Task: estimate the G₀W₀@r2SCAN (with r2SCAN's spin-orbit coupling added) result for In2SiS3 (P-1).
Answer: calculated minimum direct band gap (G0W0+SOC) 2.61 eV and calculated difference between the direct and fundamental band gaps (G0W0+SOC) 0.22 eV

Task: estimate the r2SCAN result for bct Sn (I4/mmm).
Answer: mass per unit volume 7.22 g/cm3, E_hull (compound itself excluded from the hull) 234 meV/atom, atomisation energy per atom 2.99 eV per atom and total density of states (TDOS) at EF 0.50 per eV per atom
Measurements on Sn (I41/amd) find a cohesive energy of 301.7 kJ/mol. Measurements on Sn (white (β), I41/amd) find a density of 7.28 g/cm³ (298 K).

Q: What does r2SCAN give for NbON (I41md)?
A: The atomic volume is 13.2 A^3/atom.
Experimentally, NbON (P21/c) has a volume of 10.65 Å³/atom (diffraction).

Q: What does r2SCAN give for Mg8RuIr7F48 (R-3) (remark: the magnetic order is undecided)?
A: The magnetic moment is 0.14 μB per atom.

Task: estimate the DD-r2SCANH with spin-orbit coupling result for RbV3O8 (P21/m).
Answer: calculated band gap Eg 4.37 eV

Q: What does HSE06 give for K2TeO4 (P21/c)?
A: The calculated band gap Eg is 4.73 eV.

Q: What does r2SCAN+rVV10 give for the (100) NbBrCl4 surface (P-1)?
A: The E_surf is 0.12 J/m^2.

Q: What does r2SCAN give for CePt3B (P4mm) (remark: the magnetic order is undecided)?
A: The magnetic moment is 0.18 μB per atom.

Task: estimate the RPBE result for the (111) A15 Ti3Ir surface.
Answer: E_ads of OH (RPBE) -2.36 eV, RPBE ΔE_ads(*Cl) -2.86 eV and energy of adsorption of Cl minus that of OH using the Hammer–Hansen–Nørskov revised PBE (RPBE) functional -0.50 eV

Task: estimate the r2SCAN+rVV10 result for KAgZrS3 (P21/m).
Answer: magnetic moment 0.00 μB per atom

Task: estimate the r2SCAN result for MnNi2 (Immm).
Answer: magnetic moment 0.00 μB per atom

Task: estimate the G₀W₀@r2SCAN (with r2SCAN's spin-orbit coupling added) result for ZnIn2PbP4 (I-42m).
Answer: calculated minimum direct band gap (G0W0+SOC) 0.61 eV and calculated difference between the direct and fundamental band gaps (G0W0+SOC) 0.00 eV

Task: estimate the r2SCAN result for PrHfPt (P4/nmm).
Answer: shear modulus of elasticity 30 GPa and elastic modulus 81 GPa

Task: estimate the r2SCAN result for Co16GeSi15 (Fm-3m).
Answer: magnetic moment 0.47 μB per atom

Q: What does r2SCAN give for filled beta-Mn-type Mo3Ni2N?
A: The mass per unit volume is 9.65 g/cm3, the E_hull (compound itself excluded from the hull) is -47 meV/atom, the atomisation energy per atom is 5.44 eV per atom and the total density of states (TDOS) at EF is 0.39 per eV per atom.

Q: What does r2SCAN give for Ba3Nb2O8 (R-3)?
A: The compression modulus is 73 GPa.

Task: estimate the r2SCAN+rVV10 result for the (011) Tl4Nb4O13 surface (Pmma).
Answer: E_surf 1.51 J/m^2

Task: estimate the HSE06 result for RuBe16Sn8Ge7As32 (P-4).
Answer: calculated band gap Eg 1.12 eV

Q: What does HSE06 give for InNbO3 (I41md)?
A: The calculated direct gap Eg^dir is 1.00 eV and the calculated band gap including spin-orbit coupling is 0.44 eV.

Q: What does r2SCAN give for Y2HfCu4Ge4 (Imm2)?
A: The compression modulus is 119 GPa.

Task: estimate the r2SCAN result for the (110) LiSr4Si4N8F surface (P4nc).
Answer: E_surf 1.47 J/m^2

Q: What does r2SCAN+rVV10 give for monoclinic YO(OH)?
A: The mass per unit volume is 4.63 g/cm3, the E_hull (compound itself excluded from the hull) is -25 meV/atom and the atomisation energy per atom is 5.99 eV per atom.

Q: What does r2SCAN+rVV10 give for MgCd4Te5 (I-4)?
A: The calculated band gap Eg is 1.56 eV.

Task: estimate the r2SCAN result for the (11-1) Ni4B3 surface (C2/c) (spin-restricted).
Answer: workfunction 4.80 eV

Q: What does r2SCAN+rVV10 give for Ba2Sr6Ni (Fm-3m) (remark: the magnetic order is undecided)?
A: The maximum local moment m_max is 0.03 μ_B, the saturation magnetization is 0.01 T and the absolute DOS spin polarization at EF is 2 %.

Q: What does HSE06 give for delafossite CuInO2 (R-3m)?
A: The calculated band gap Eg is 1.71 eV.

Task: estimate the r2SCAN result for the (10-11) surface of BaTiGe3O9 (P-6c2).
Answer: E_surf 1.23 J/m^2

Task: estimate the r2SCAN+rVV10 result for Y3Pd2Ag3 (Cmcm).
Answer: magnetic moment 0.00 μB per atom

Q: What does r2SCAN give for Mn5Co (Cmmm)?
A: The maximum local moment m_max is 3.63 μ_B, the saturation magnetization is 0.00 T and the absolute DOS spin polarization at EF is 0.00 %.

Q: What does r2SCAN give for CsCl-type VTc?
A: The shear modulus of elasticity is 137 GPa and the elastic modulus is 352 GPa.

Q: What does r2SCAN give for TiW15Ru48 (Fmm2)?
A: The formation enthalpy is -0.06 eV per atom.

Task: estimate the r2SCAN+rVV10 result for ZnIn2TeS3 (Pm).
Answer: calculated band gap Eg 0.00 eV